DFT results

* C3Ge3Pb2Si4 (P3m1): rev-vdW-DF2 atomic volume 18.2 A^3/atom
* BaHfO6SrTi (Pmm2), -4.5% biaxial strain in the (001) plane: LDA ε_s 21.0
* ZrSe2 (P-3m1): HSE06 (remark: doubtful: the step to a band edge, which was taken from another method's bands, may not hold here) calculated energy band gap 0.62 eV; vs expt.: band gap = 1.1 eV (1T)
* HfZrTiGeO8 (I-4): PET-OMAD-S (machine-learned potential) atomic volume 10.4 A^3/atom
* SbSnSr (R3): PET-OMAD-S (machine-learned potential) (remark: without LO-TO splitting) top zone-centre optical mode 170 1/cm
* AgAlCs2F6 (Fm-3m): PBE atomic volume 17.2 A^3/atom
* As4In5P (Cm): PBEsol ΔH_f -0.19 eV per atom
* γ′-CFe4 (Pm-3m), +1.6% uniaxial strain along [110]: PBE density 7.320 g/cm^3, average nearest-neighbour interatomic distance 2.032 Å, minimum distance from Fe to its nearest neighbors 1.877 Å, longest Fe bond length in the first coordination shell 2.703 Å, mean strain normal to the load axis -0.642 %
* Sr2CaWO6 (Fm-3m), at 6 GPa: PBEsol cell length a 8.104 Å, density 6.178 g/cm^3, average nearest-neighbour interatomic distance 2.115 Å, minimum distance from Sr to its nearest neighbors 2.868 Å, longest Sr bond length in the first coordination shell 2.868 Å, relative volume variation -4.123 %
* CoRhAs (P-62m), at 2 GPa: r2SCAN calculated energy band gap 0.00 eV
* KRbCr2O3 (R-3m): PBEsol net magnetic moment μ 0.96 μB per atom
* Li7NbO6 (R3), +1% biaxial strain in the (0001) plane: PBEsol relative change in the (0001) interplanar spacing -0.710 %
* AuInI4 (R-3m): optB88-vdW density of states N(E) averaged over approximately E_F ± 0.4 eV 0.884 states/eV per atom
* Cd2S3SeZn2 (P3m1): PBE directional harmonic mean hole mass ⟨1/m_h*⟩⁻¹ 0.319 m_0, Hill-averaged shear modulus G_H 21.68 GPa, VRH Young's modulus 57.72 GPa, elastic stiffness constant C11 85.49 GPa, elastic stiffness constant C12 44.04 GPa
* C3GeSi3Sn (P3m1), at 3 GPa: r2SCAN density of states N(E) averaged over approximately E_F ± 0.2 eV 0.127 states/eV per atom
* rutile GeO2: r2SCAN B_0 255 GPa; vs expt.: bulk modulus = 258 GPa (rutile, K' assumed 7)
* Ca3Mn2O8 (R-3m): PBEsol+U net magnetic moment μ 0.31 μB per atom
* Al2PSb (P-4m2), +2.4% uniaxial strain along [100], other dimensions held: PBE+D3 calculated E_g^dir 0.483 eV
* ilmenite MgO3Ti: HSE03 calculated energy band gap 4.95 eV; vs expt.: band gap = 3.7 eV (geikielite)
* GaGe2InTe5 (P3m1), -1% biaxial strain in the (0001) plane: rev-vdW-DF2 relative change in the (0001) interplanar spacing 1.051 %
* CdHgTe4Zn2 (R3m), +1.5% biaxial strain in the (0001) plane: PET-OMAD-S (machine-learned potential) energy difference ΔE with respect to the unstrained lattice 3.332 meV atom⁻¹, mean in-plane stress (negative in compression) 1.112 GPa
* AsNbSe2Te2 (P-6m2): PBE+D3(BJ) atomic volume 23.6 A^3/atom
* C3HfSi2 (P63mc): PBEsol atomic volume 12.0 A^3/atom
* C2Ge2HfSi3 (Cm): PBEsol atomic volume 14.5 A^3/atom
* wurtzite ClLi: HSE06@PBE calculated E_g^dir 7.296 eV; vs expt.: ClLi (Fm-3m): band gap = 9.33 eV
* CuInSn (Cm): SevenNet-l3i5 (machine-learned potential) (remark: doubtful; without LO-TO splitting) top zone-centre optical mode 162 1/cm
* InPS4 (I-4): LDA atomic volume 22.5 A^3/atom; vs expt.: volume = 23.87 Å³/atom (diffraction)
* MgMnSe2 (P-4m2), at 1.5 GPa: PBE calculated energy band gap 1.98 eV
* Al2O6PbTi (P4/mmm): LDA calculated E_g^dir 0.985 eV
* zinc blende CdTe (F-43m): PBEsol atomic volume 34.2 A^3/atom; vs expt.: volume = 34.01 Å³/atom (diffraction)
* BInN2 (R3m), at 2 GPa: PET-OMat-S (machine-learned potential) (remark: without LO-TO splitting) top zone-centre optical mode 1149 1/cm
* NaH (Fm-3m), -1.2% uniaxial strain along [001]: PBEsol ε_s 9.3